an NMR calculation (GIPAW in r2SCAN-L) predicts that BaF₈Xe [P422, #89] (element: F) has a span of ¹⁹F's shielding of 529 ppm.

In experiments on CuInO2 (R-3m), the volume is 13.60 Å³/atom (diffraction). r2SCAN meta-GGA gives delafossite CuInO₂ a volume of 13.7 Å³ per atom.

r2SCAN+U predicts that Bi₄Ni₂O₉ [P2₁/c, #14] has a largest atomic moment of 1.68 μB, a magnetisation of 0.00 T and a lead of parallel spins over the best other order of -40 meV per magnetic atom.

r2SCAN+rVV10 gives AlAsBeKP [Imm2, #44] a bulk modulus of 43 GPa.

r2SCAN+rVV10 gives N₈ScZr₇ [P6̄m2, #187] a magnetic moment of 0.00 μB per atom.

Boltzmann equation in r2SCAN gives Tl2CdSnS4 [I-42m] (temperature: 300) a mean width of the phonons, as a share of their frequency, at 300 K by the Boltzmann equation in r2SCAN of 20.50 %.

optB86b-vdW predicts that K2Pt3SnS6 [R-3m] has a formation energy of -0.74 eV per atom.

HSE06 hybrid DFT predicts that BiGeMgO₆Y [P2₁, #4] has a volume of 11.3 Å³ per atom.

HSE06 hybrid DFT gives AuInSiTe₄ [I4̄, #82] a calculated least direct gap of 0.87 eV.

r2SCAN+U gives Al₄BaNi₇O₁₈Ti₂ [P1̄, #2] a magnetic moment of 0.00 μB per atom.

r2SCAN, harmonic predicts that Sc₂Te [Pnma, #62] has a root-mean-square displacement of Te along one axis at 298 K by r2SCAN of 0.083 Å.

r2SCAN meta-GGA gives F₅InZr (201) [Cmce, #64] a surface energy of 0.26 J/m².